Simulation summary

[LDA] Si2GeGa in Cm: formation energy = 0.2 eV/atom
[PET-MAD-S 1.6 (machine-learned potential)] BaMg2O3 in Immm, under an applied pressure of 4 GPa: atomic volume = 13 Å³ per atom
[LDA] ZnSnSb2 in I-42d, +3.6% biaxial strain in the (001) plane, other dimensions held: wavenumber of the lowest-lying optical phonon at the Brillouin zone centre (negative if imaginary) = 52.07 cm⁻¹
[r²SCAN] AgAlSiO4 in I-4: atomic volume = 13 Å³ per atom
[PBEsol] ordered Mn2Ga0.5Al0.5 in Cmmm, -3.6% (001) biaxial strain, out-of-plane dimension fixed: wavenumber of the lowest-lying optical phonon at the Brillouin zone centre (negative if imaginary) = 219.0 cm⁻¹
[TM] BaMgAgBi in F-43m: atomic volume = 29 Å³ per atom
[PET-OMAD-S (machine-learned potential)] Al3PN2 in P3m1: atomic volume = 13 Å³ per atom
[SCAN] CsCl-type MnPd, -1.2% (001) biaxial strain (remark: not the ground state; doubtful): Fermi velocity averaged over the Fermi surface = 5.741 10⁵ m/s
[PBEsol] NaAsSe2 in R-3m: wavenumber of the lowest-lying optical phonon at the Brillouin zone centre (negative if imaginary) = 88.61 cm⁻¹
[PBEsol] wurtzite Si0.5Ge0.5: wavenumber of the lowest-lying optical phonon at the Brillouin zone centre (negative if imaginary) = 66.23 cm⁻¹
[LDA] CuO in P42/mmc, in the unit cell of PdO: calculated VBM–CBM gap = 0.0 eV
[HSE06] NbRu2Al in Fm-3m, +1% uniaxial strain along [111] (remark: without LO-TO splitting): top zone-centre optical mode = 313 cm⁻¹
[PET-OMat-S (machine-learned potential)] SrAgAl6 in P4/mmm (remark: without LO-TO splitting): top zone-centre optical mode = 364 cm⁻¹
[r²SCAN] Cu2Sb-type MnAlGe in P4/nmm: wavenumber of the lowest-lying optical phonon at the Brillouin zone centre (negative if imaginary) = 122.8 cm⁻¹
[PBEsol+D3] BiPO4 in Cmcm: atomic volume = 13 Å³ per atom [measured: BiPO4 (P21/m): volume 13.44 Å³/atom (diffraction)]
[MACE-MPA-0 (machine-learned potential)] HgCd3STe3 in Amm2: atomic volume = 34 Å³ per atom
[AM05] ZrPdGeSi in Pmn21, in the unit cell of ZrNiGeSi: average DOS within approximately ±0.2 eV of the Fermi level = 0.256 states/eV per atom
[PBEsol] ordered Hg0.25Zn0.75O in P-4m2 (remark: without LO-TO splitting): top zone-centre optical mode = 512 cm⁻¹
[r²SCAN] Ga2Al2B3P7 in I-4m2: atomic volume = 16 Å³ per atom
[r²SCAN] Ta5VCN2 in P3m1: formation energy = -0.9 eV/atom
[HSE06] HfRhPdSn in F-43m, in the unit cell of HfRhNiSn (remark: without LO-TO splitting): top zone-centre optical mode = 181 cm⁻¹
[r²SCAN] Si-III, -1.2% uniaxial strain parallel to [111]: atomic volume = 18 Å³ per atom [measured: unstrained Si (Ia-3): volume 18.26 Å³/atom (diffraction)]
[PBEsol] NaSrTeI in R3m, on the lattice of NaCaTeI: wavenumber of the lowest-lying optical phonon at the Brillouin zone centre (negative if imaginary) = 68.33 cm⁻¹
[MACE-MPA-0 (machine-learned potential)] ZrNbMoN3 in P6322: wavenumber of the lowest-lying optical phonon at the Brillouin zone centre (negative if imaginary) = 91.16 cm⁻¹